Simulation summary

vdW-DF-C09 gives InBSbAs (R3m, no. 160) a volume of 21.4 Å³ per atom.

PBE+D3(BJ) predicts that VSnSe2S2 (P3m1) (-1.5% uniaxial strain along [1-100]) has a net magnetic moment of 0.17 μB per atom.

In experiments on MgS (Fm-3m), the volume is 17.61 Å³/atom (diffraction). LDA gives zinc-blende magnesium sulfide a volume of 22.4 Å³ per atom.

When HfGe2 (Cmcm) is measured, a = 3.815, b = 15.004, c = 3.78 Å (diffraction, on the paper's own axes). GGA-PBEsol gives C49 hafnium digermanide a lattice constant a of 3.784 Å, a lattice constant b of 14.73 Å, a lattice constant c of 3.760 Å, a density of 10.26 g/cm³, a mean distance to the nearest neighbour of 2.672 Å and a shortest distance from Ge to its first shell of neighbours of 2.609 Å.

PET-OMAD-S (machine-learned potential) predicts that Ga5AlN6 (Cm) (-1.6% biaxial strain in the (001) plane) has a volume of 11.0 Å³ per atom.

PET-OMat-S (machine-learned potential) gives Cr₃In₂ (R3̄m, no. 166) (remark: without LO-TO splitting) a highest zone-center phonon frequency of 336 cm⁻¹.

MACE-MPA-0 (machine-learned potential) gives Cd₂SeSO₈ (Amm2, no. 38) a volume of 14.6 Å³ per atom.

LDA gives Ag₃Cu₃In₂ (Pm, no. 6) a formation energy of 0.01 eV per atom.

LDA predicts that cubic cesium antimonide (Fm3̄m, no. 225) (+2.4% uniaxial strain along [110]) has a hole mass (harmonic mean over directions) of 0.592 m_e.

GGA-PBE predicts that ordered Sc₀.₅Ga₀.₅N (R3̄m, no. 166) (+1% biaxial strain in the (0001) plane) has a calculated band gap of 1.46 eV.

GGA-PBE predicts that NiSnSe (P213) has a lattice constant a of 6.110 Å, a density of 7.466 g/cm³, a mean distance to the nearest neighbour of 2.500 Å, a shortest distance from Ni to its first shell of neighbours of 2.442 Å and a longest distance from Ni to its first shell of neighbours of 2.614 Å.

rev-vdW-DF2 predicts that TaSn₂S₆ (P3̄m1, no. 164) (at 3 GPa) has a lattice constant a of 3.537 Å, a lattice constant c of 16.78 Å, a density of 5.578 g/cm³, a mean distance to the nearest neighbour of 2.533 Å and a mean distance from the Ta site to its 6 nearest neighbours of 2.504 Å.

LDA gives Mo2GeSi3 (Amm2) (+1.6% uniaxial strain along [100]) a density of states within about 0.2 eV of the Fermi level of 0.095 states/eV per atom.

optB88-vdW gives GeSi3C6 (Cm) (+2.4% biaxial strain in the (010) plane) a calculated band gap of 0.00 eV.

GGA-PBEsol predicts that ordered W₀.₅Mo₀.₅Si₂ (P2, no. 3) has a formation energy of -0.47 eV per atom.

PET-OMat-S (machine-learned potential) gives Re₃Fe₃Pt₂ (Amm2, no. 38) (-4.5% uniaxial strain along [001]) an energy relative to the unstrained cell of 27.71 meV/atom and a uniaxial stress, positive in tension of -15.00 GPa.